DFT results

r²SCAN run on AgCuIn4 [I422, No. 97] finished: formation energy from the elements = -0.01 eV/atom
MACE-MPA-0 (machine-learned potential) run on CoNiSi4 [P4/nmm, No. 129] finished: formation energy from the elements = -0.43 eV/atom
PBE0@PBE run on RbYCdAs2 [Cmc21] finished: calculated min. direct gap = 2.043 eV
PBE+D3(BJ) run on CsCNS, slab model of the (100) surface, roughly 8 angstroms thick finished: CBM depth below vacuum = 1.36 eV
LDA run on L12 Ag3In [Pm-3m, No. 221] finished: a-axis lattice constant = 4.085 Å [measured: a = 4.144 Å (diffraction)]
PBE+D3(BJ) run on Nowotny–Juza LiZnN, Mg_Li, 1 out of 16 (remark: doubtful: it includes the strain energy of another functional's geometry) finished: substitution energy E_sub = 1.29 eV
LAK run on 6H-ZnS, (10-10) face, 10.9 Å thick film finished: CBM depth below vacuum = 3.78 eV [measured: ZnS (phase not stated): electron affinity 3.9 eV (300 K)]
AM05 run on Ta2WMo2 [C2/m, No. 12], (100) face, 19.4 Å thick film finished: DOS within ~0.2 eV of EF = 0.582 states/eV per atom
WC run on WZ AlAs, (10-10) face, 6.9 Å thick film finished: VBM depth below vacuum = 5.42 eV [measured: AlAs (F-43m): ionisation energy 6 eV]
r²SCAN run on La2Ni2In [P4/mbm], (100) surface, 3.8 Å film (remark: doubtful: it includes the strain energy of another functional's geometry) finished: surface energy γ = 0.98 J/m²
LDA run on Cr2Si2TeS5, nanosheet (remark: not the ground state; doubtful: it includes the strain energy of another functional's geometry) finished: ΔE_mix vs. isostructural 2D CrSiTe3 and 2D CrSiS3 = 16.16 meV/atom
PBEsol run on Ga5As2Sb3 [Imm2, No. 44], (100) face, 4.2 Å thick film finished: CBM depth below vacuum = 3.89 eV
PBE run on SiGe [P-3m1, No. 164], Ge_Si^{0}, supercell size: 36 atoms finished: mean outward NN displacement Δr around the defect = 0.043 Å, maximum host-atom displacement = 0.049 Å
PBEsol run on Pt7Au [Fm-3m], neutral Au vacancy, 32-atom cell finished: DOS within ~0.4 eV of EF = 1.248 states/eV per atom
PBEsol run on Sc2GaN3 [Cmc21, No. 36] (remark: doubtful) finished: average electronic part of the relative permittivity = 7.321, mean long-wavelength refractive index = 2.706
LDA run on rhombohedral CrBr3, nanosheet, 1 ML finished: CBM depth below vacuum = 4.98 eV
PBEsol run on Mg3Zn2O5 [Immm] finished: V/N = 9.5 Å3/atom
PBE run on collapsed tetragonal CaFe2As2 [I4/mmm], (101) surface, 3.7 Å film (remark: doubtful) finished: CBM depth below vacuum = 4.39 eV
r²SCAN run on ZrTa5C6 [P-3m1, No. 164], Se_C (site 1 of 3), 1 out of 24 (remark: doubtful: it includes the strain energy of another functional's geometry) finished: substitution energy E_sub = 2.61 eV
PBE run on RuPt2 [Immm, No. 71], V_Pt^{0}, Pt-rich case, periodic cell with 27 atoms finished: ΔEf = 1.41 eV
PET-OMAD-S (machine-learned potential) run on Pb4Se3S [Pm-3m, No. 221] finished: G_VRH = 22.60 GPa, aggregate Young's modulus Y (VRH) = 58.72 GPa, ΔH_mix relative to PbS (Fm-3m) and PbSe (Fm-3m) = 8.087 meV/atom, Poisson's ratio νH in the Hill approximation = 0.299, isotropic aggregate VP = 3.101 km/s, transverse sound velocity vt of the polycrystalline aggregate = 1.660 km/s
PBEsol+D3(BJ) run on Ga3NAs2 [P3m1], (11-20) surface, 3.7 Å film finished: VBM depth below vacuum = 5.57 eV
r²SCAN run on Fe2P-type Pd2Si finished: DOS within ~0.4 eV of EF = 0.196 states/eV per atom
PBE run on WS2, neutral S-on-W antisite in a sheet, 36-atom cell finished: VBM depth below vacuum = 5.12 eV